Simulation summary

r2SCAN meta-GGA gives wurtzite InSb (P63mc) (+2.4% strain applied along the [0001] axis) a volume of 35.8 Å³ per atom. Measurements on unstrained InSb (F-43m) find a volume of 33.98 Å³/atom (diffraction). DFT (PBEsol) gives the Ba-Mg-La-Co compound BaMg2LaCo (P4/mmm) an energy of formation of -0.05 eV per atom. PET-OMat-S+D3(BJ) (machine-learned potential) predicts that SiSe2 (Ibam) (at 4 GPa) has a volume of 22.7 Å³ per atom. Experimentally, SiSe2 (Ibam) at ambient pressure has a volume of 28.25 Å³/atom (diffraction). SevenNet-l3i5 (machine-learned potential) predicts that Cs4RbCuO2Se (P4/mmm) has a shear modulus (Hill average) of 7.16 GPa, a Young's modulus (Hill average) of 19.07 GPa, an elastic constant C11 of 31.92 GPa, an elastic constant C12 of 10.44 GPa, an elastic constant C13 of 11.45 GPa and an elastic constant C33 of 40.03 GPa. r2SCAN meta-GGA gives CN (Pnnm) (at 8 GPa) (remark: doubtful: the k-points may have missed a band edge, or a crossing of bands) a mean electron mass of 0.93 electron masses. PET-OMAD-S (machine-learned potential) gives Y3Sb2Se (Immm) a shear modulus (Hill average) of 33.33 GPa, a Young's modulus (Hill average) of 86.11 GPa, a Poisson's ratio (Hill average) of 0.292, a longitudinal speed of sound in a polycrystal of 4.312 km/s, a transverse speed of sound in a polycrystal of 2.338 km/s and an elastic Debye temperature of 259.7 K. MACE-MPA-0 (machine-learned potential) predicts that RhCo2Ni9 (P4/mmm) has a bulk modulus of 219 GPa. r2SCAN+rVV10 gives the Ag-In compound Ag8In (I4/mmm) a volume of 17.4 Å³ per atom. BEEF-vdW gives the Eu-Ca-Sn compound EuCa2Sn4 (Immm) a net moment of 1.02 μB per atom. r2SCAN meta-GGA predicts that Bi5As4Te (Immm) (external pressure of 3 GPa) has a longest distance from Te to its first shell of neighbours of 3.229 Å and a change in volume of -4.421 %. DFT (PBEsol) predicts that the magnesium cobalt nickel oxide MgCoNi3O8 (R-3m) has a volume of 10.0 Å³ per atom. DFT (PBEsol) gives ThCuPO (P4/nmm) (+1% biaxial strain in the (110) plane) a calculated band gap of 0.00 eV.